Compound; Space group; Case; measured; Method; Remark; Calculated energy band gap [eV]
RbNdS2; R-3m; -; -; r2SCANh; 4f levels left out; 3.19
2H-MoSe2; P63/mmc; -; band gap 1.1 eV (2H, indirect); HSE06 hybrid DFT; -; 1.40
K2TiTeO6; P-31c; -; -; HSE06 hybrid DFT; -; 3.99
Ca2NiTeO6; P2_1/c; -; -; HSE06 hybrid DFT; -; 4.15
Sc8Al4C3N; R-3m; NSP calculation; -; r2SCAN meta-GGA; -; 0.00
AgGaAl4S8; P-42m; -; -; HSE06 hybrid DFT; -; 3.04
ZnCN2; I-42d; start: r²SCAN; band gap 4.32 eV (indirect gap); GW (G0W0 from r2SCAN); -; 5.63
Ag2MgSiS4; Pc; -; -; HSE06 hybrid DFT; -; 3.13